Simulation summary

- MgZnO2 [P-4m2]: LDA static dielectric constant κ 7.0
- tetragonal HfO₂: PBEsol (remark: doubtful: two programs disagree under PBEsol) static dielectric constant κ 81.7; vs experiment: HfO2 (phase not stated): static permittivity 21 (approximate value)
- tetragonal ordered Hf₀.₅Zr₀.₅O₂ [No. 113]: PBEsol static dielectric constant κ 30.8; vs experiment: Hf0.5Zr0.5O2 (orthorhombic Pca2_1 (ferroelectric), Pca21): static permittivity 32 (film, 10 nm, 300 K, capacitance-electric field measurement)
- monoclinic AlIn₂P₂As [No. 8], uniaxial strain ∥ [010]: +2%: PBEsol (remark: doubtful) static dielectric constant κ 14.0
- rhombohedral MoSnLi₂O₆ [No. 146]: PBE static dielectric constant κ 39.1
- tetragonal ordered Hf₀.₇₅Ti₀.₂₅O₂ [No. 121]: PBEsol static dielectric constant κ 47.6
- ScN [P63mc], on the lattice of GaN: r2SCAN static dielectric constant κ 10.5; vs experiment: ScN (Fm-3m): static permittivity 29.5 (film, spectroscopic ellipsometry)
- orthorhombic NbTaLi₂O₆ [No. 25]: PBE static dielectric constant κ 35.3